Computed values

According to MEAM (force field), CoPt intermetallic in Pm-3m has a volume per atom of 13.2 Å³ per atom. In experiments on CoPt (P4/mmm), the volume is 13.34 Å³/atom (diffraction).
According to DFT-PBEsol, the hafnium titanium tin oxide Hf2TiSnO8 in Immm (+0.75% axial strain in the [010] direction) has a longest Hf bond length in the first coordination shell of 2.085 Å and a mean transverse normal strain of -0.118 %.
According to MACE-MPA-0 (machine-learned potential), the barium hafnium zirconium oxide Ba3Hf2ZrO9 in P-3m1 (remark: without LO-TO splitting) has a highest phonon wavenumber at q = 0 (without LO–TO splitting) of 746 cm-1.
According to DFT-PBE, Ti3N2O3 in Cmc21 (+1.6% biaxial strain in the (001) plane) has a volume per atom of 11.9 Å³ per atom.
At the DFT-PBEsol level, ordered Ga0.25Al0.75N in Cm shows an average Ga-site bond length (4 nearest neighbors) of 1.940 Å.
At the DFT-r2SCAN level, the silver indium selenide AgInSe2 in P4/nmm shows a D(E) averaged from about 0.2 eV below to about 0.2 eV above EF of 0.269 states/eV per atom.
At the DFT-PBEsol level, rhombohedral AgBiSe2 in R-3m shows a cell parameter a of 4.132 Å, a c lattice constant of 19.28 Å, a crystal density of 8.298 g/cm³ and a mean NN distance of 2.842 Å. In the lab, it shows a = 4.165, c = 19.793 Å (diffraction). In the lab, AgBiSe2 (P-3m1) shows a density of 7.95 g/cm³ (300 K, X-ray density).
At the DFT-PBEsol level, the molybdenum rhenium sulfide MoReS4 in P-6m2 shows a D(E) averaged from about 0.2 eV below to about 0.2 eV above EF of 0.553 states/eV per atom.
At the DFT (LDA) level, CoCu2Al intermetallic in P2/m shows a D(E) averaged from about 0.2 eV below to about 0.2 eV above EF of 0.582 states/eV per atom and an average Fermi velocity of 3.727 10⁵ m/s.
At the SevenNet-0 (machine-learned potential) level, Ge2Sb2Te5 in Cm (+2.4% strain along [010], no Poisson relaxation) shows an energy difference ΔE with respect to the unstrained lattice of 5.238 meV atom⁻¹ and a uniaxial stress (+ tensile, − compressive) of 2.084 GPa.
At the DFT-PBE level, the thallium potassium lead iodide TlKPb2I6 in P4/mmm shows a volume per atom of 52.0 Å³ per atom.
At the DFT-PBEsol level, PbSnSeTe in R3m (at 1 GPa) shows a cell parameter a of 4.352 Å, a c lattice constant of 21.30 Å, a crystal density of 7.592 g/cm³, a mean NN distance of 3.026 Å, a minimum first-shell distance around Pb of 3.056 Å and a longest Pb bond length in the first coordination shell of 3.173 Å.
At the DFT (LDA) level, In3Ga2P3As2 in Imm2 (-1.5% biaxial strain in the (010) plane) shows a cell parameter a of 3.986 Å, a length of lattice vector b of 4.090 Å, a c lattice constant of 28.36 Å, a crystal density of 5.221 g/cm³, a mean NN distance of 2.433 Å and a minimum first-shell distance around As of 2.414 Å.
According to DFT-r2SCAN, the titanium tin oxide TiSn3O8 in Immm (-4.5% axial strain in the [100] direction) has a wavenumber of the lowest-lying optical phonon at the Brillouin zone centre (negative if imaginary) of 105.5 cm-1.
At the SevenNet-0 (machine-learned potential) level, Ti4CrN5 in Immm shows a formation enthalpy of -1.50 eV/atom.
According to DFT-HSE06, an atomically thin sheet of gallium telluride GaTe (+2% in-plane uniaxial strain perpendicular to the shortest lattice vector) has an E_vac − E_VBM of 5.70 eV.
At the DFT-PBE level, the magnesium cadmium zinc oxide Mg2CdZnO4 in P3m1 (P3m1 ordering, 20% unlike pairs) shows a crystal density of 4.508 g/cm³, a mean NN distance of 2.014 Å, a cell parameter a of 3.364 Å and a c lattice constant of 21.83 Å.
According to DFT (LDA), the tantalum vanadium fluoride TaVF in Cm has a minimum first-shell distance around V of 2.031 Å and a longest V bond length in the first coordination shell of 2.169 Å.
At the DFT-PBE level, Cr3Fe3Sn2 in P-6m2 (+1% uniaxial strain along [0001]) shows a volume per atom of 14.3 Å³ per atom.
According to DFT-PBEsol, Si5C3 in P-43m has a wavenumber of the lowest-lying optical phonon at the Brillouin zone centre (negative if imaginary) of 240.3 cm-1.
At the DFT-PBE level, the vanadium tungsten iron carbide VWFe21C6 in F-43m shows a cell parameter a of 10.46 Å.
According to DFT-r2SCAN, W3Pt intermetallic in Cmmm (at 4.5 GPa) has a volume per atom of 15.5 Å³ per atom.
According to DFT-PBEsol, ordered Ga1.5Al0.5O3 in Cm (biaxially strained by -1.5% in the (001) plane, cell otherwise fixed) has an electron band mass of 0.28 m_e.
According to MACE-MPA-0 (machine-learned potential), ordered Hf0.5Zr0.5O2 in R-3m has a volume per atom of 11.2 Å³ per atom.